DFT results

Formula; Space group; System; Method; V/N [A^3/atom]; experimental value
SnO2; C2/c; -; DFT-LDA; 15.6; SnO2 (P42/mnm): volume = 11.91 Å³/atom (diffraction)
SnSi2; P3m1, trigonal; -; DFT (PBEsol); 24.5; -
LaGeNO2; I212121; -; r2SCAN meta-GGA; 11.6; -
HfTi3VN5; Cm; -; GFN1-xTB (tight binding); 8.8; -
Sr2SbH; P4/mmm; -; DFT (PBE); 30.8; -
Sb2STe2; Cm; at 4.5 GPa; SevenNet-0+D3(BJ) (machine-learned potential); 25.9; -
FePd (iron palladium); R-3m, rhombohedral; -; EAM (force field); 13.3; -
sinoite (disilicon dinitride oxide); -; -; PET-MAD-S 1.6 (machine-learned potential); 11.9; volume = 11.81 Å³/atom (diffraction)
MnFe3Ni4; P2/m, monoclinic; -; CHGNet 0.3.0 (machine-learned potential); 11.3; -
LaAlSi; I41md, tetragonal; -; DFT-LDA; 21.8; -
ordered Sc0.5Ga0.5N; P4/mmm, tetragonal; -; DFT (PBEsol); 10.4; -
ScCuTe2; P3m1, trigonal; -; DFT (PBE); 26.4; -
ordered Cd0.5Hg0.5S0.5Te0.5; P3m1, trigonal; -; r²SCAN+D3(BJ); 29.8; -
Cu2MgSnS4 (copper magnesium tin sulfide); P-3m1, trigonal; -; CHGNet 0.3.0 (machine-learned potential); 23.0; -
RbTaF3; Pm-3m, cubic; -; MACE-MPA-0 (machine-learned potential); 15.1; -
rock-salt lanthanum monoselenide; Fm-3m, cubic; -; DFT (PBE); 28.4; volume = 27.82 Å³/atom (diffraction)